Computed values

compound	symmetry	system	theory	remark	result	experiment
Hf₄PdCu	#65	-	DFT-PBEsol	-	average DOS within approximately ±0.4 eV of the Fermi level 0.623 states/eV per atom	-
SrPd₂Ga (101̄0)	#194	7.5 Å film	DFT-HSE06	doubtful	average DOS within approximately ±0.2 eV of the Fermi level 0.231 states/eV per atom	-
AuCu₆Sn₅	#187	neutral interstitial Cu (Cuᵢ), 36-atom cell	r2SCAN+SOC	-	average DOS within approximately ±0.4 eV of the Fermi level 0.342 states/eV per atom	-
Sc₇Co₂Se₂	#44	vanadium incorporated on the Sc sublattice (next to 3 Se), 1 in 21	N12	doubtful: it includes the strain energy of another functional's geometry	energy of substitution 1.74 eV	-
ordered In₀.₄Al₀.₆P₀.₂As₀.₈	#1	Te incorporated on the P sublattice (Te_{P}), 1 in 4	DFT-r2SCAN	-	a-axis length 4.127 Å; unit cell dimension b 5.821 Å; lattice parameter c 10.95 Å; avg. dopant–NN distance (4 neighbors) 2.765 Å; relative change in volume per atom 1.986 %	-
CaAuAgIn	#216	-	PET-OMAD-S (machine-learned potential)	without LO-TO splitting	highest optical phonon frequency at Γ 206 cm-1	-
UAsTe	#129	Se incorporated on the Te sublattice (Se_{Te}), 1 in 8	HISS	doubtful: the cells may be in different spin or electronic states, so their differences needn't come from the stated change	net spin magnetic moment per cell 19.74 Bohr magnetons; highest spin magnetic moment among all atomic sites 2.652 Bohr magnetons	-
LaAgO (100)	#129	8.0 Å film	HISS+SOC	doubtful: the gap is so narrow that the bands may be crossed or inverted	calculated energy gap 0.10 eV	-
KCaBrI2	P21/m	(010) surface, 4.6 Å film	HSE03	-	calculated direct band gap 4.891 eV	-
PdZnF₆	#148	Ga incorporated on the Zn sublattice (Ga_{Zn}), 1 in 4	DFT-PBEsol	-	energy of substitution -1.34 eV	-
CoCuIn	#63	-	DFT (LDA)	-	average DOS within approximately ±0.4 eV of the Fermi level 0.838 states/eV per atom; highest spin magnetic moment among all atomic sites 1.107 Bohr magnetons	-
Zr₃S₃Se₂Te	#156	-	HSE06+D3(BJ)	-	average DOS within approximately ±0.4 eV of the Fermi level 0.181 states/eV per atom; Hill-averaged shear modulus G_H 29.90 GPa; polycrystalline Young's modulus (Hill) 72.73 GPa; C11 121.9 GPa; C12 23.38 GPa; C13 14.53 GPa	-
InAl₂NP₂ (100)	#119	9.4 Å film	DFT-HSE06	-	⟨d_NN⟩ 2.151 Å; height difference between the highest and lowest nuclei in the film 8.183 Å; shortest nearest-neighbor distance 1.857 Å	-
TaNbNiSi₂	#8	-	BEEF-vdW	-	average DOS within approximately ±0.4 eV of the Fermi level 0.331 states/eV per atom; excess enthalpy over a mechanical mixture of Immm Nb₂NiSi₂ and Immm Ta₂NiSi₂ -2.097 meV/atom	-
BaNi3	P63/mmc	Sr substituting for Ba, 1 in 8	DFT-r2SCAN	-	energy of substitution -0.04 eV	-
SnReS₄	#8	-	optB88-vdW	-	average DOS within approximately ±0.4 eV of the Fermi level 0.339 states/eV per atom	-
Y₆CuSe₃S₂ (010)	#12	11.9 Å film	DFT-HSE06	doubtful: it includes the strain energy of another functional's geometry	E_surf 0.95 J m-2	-
Y₃MnAl₃Ge₂ (101̄0)	#189	11.9 Å film	HISS	not the ground state; doubtful: it includes the strain energy of another functional's geometry	E_surf 1.27 J m-2	-
Ti₂CoNi₂Si₄	#164	-	DFT-r2SCAN	-	average DOS within approximately ±0.4 eV of the Fermi level 0.474 states/eV per atom	-
Ca₂NiC₂	#164	-	vdW-DF-C09	-	calculated energy gap 0.00 eV	-
La₄SbSe₂S	#74	-	PET-OMat-S (machine-learned potential)	-	ΔH_f -1.83 eV/atom	-
ordered Ta₀.₅Nb₀.₅C	#2	neutral Ta vacancy defect (Vac_{Ta}) (site 2 of 2), 32-atom cell	TM	-	average DOS within approximately ±0.4 eV of the Fermi level 0.318 states/eV per atom	-
Ba3LaRu2O9	P63/mmc	-	DFT-HSE06	-	calculated max. energy gap near E_F 1.435 eV; calculated energy of the lowest unoccupied state relative to the highest occupied state 0.000 eV; highest spin magnetic moment among all atomic sites 1.055 Bohr magnetons	ordered moment = 1.3 μB (for Ru, at 1.5 K, by neutron powder diffraction, on a polycrystal)
phosphonium bromide	#129	neutral interstitial H (Hᵢ), 48-atom cell	vdW-DF-cx	doubtful	calculated max. energy gap near E_F 1.640 eV	-
PbSn₂Te₃ (010)	#71	9.5 Å film	DFT-PBEsol	-	E_surf 0.27 J m-2	-
LaYInGa	#216	-	DFT-PBEsol	-	ΔH_f -0.54 eV/atom	-
CoPt₃	-	thin film exposing the (111) face, about 11 Å thick, with Ti for the outermost Co	PBEsol+SOC	-	net magnetization 0.40 μB/atom	-
Nb₂WRuO₈	#65	-	DFT-HSE06	-	average DOS within approximately ±0.4 eV of the Fermi level 0.159 states/eV per atom	-
Sr3Au2Sn	P4/mmm	(110) surface, 5.4 Å film	DFT-HSE06	doubtful: it includes the strain energy of another functional's geometry	E_surf 0.49 J m-2	-
ordered GaTe₀.₂₅Se₀.₅S₀.₂₅	#6	-	r2SCAN+D3(BJ)	-	calculated energy gap 1.22 eV	-
CaPdPtGe2	I-4m2	Co substituting for Pd, 1 in 5	r2SCAN+rVV10	-	average DOS within approximately ±0.4 eV of the Fermi level 0.469 states/eV per atom; spin polarization near the Fermi level -0.05 %; net spin magnetic moment per cell 1.551 Bohr magnetons; highest spin magnetic moment among all atomic sites 1.446 Bohr magnetons	-
Sr₂SiF₈ (001)	#12	4.4 Å film	DFT-r2SCAN	-	E_surf 0.39 J m-2	-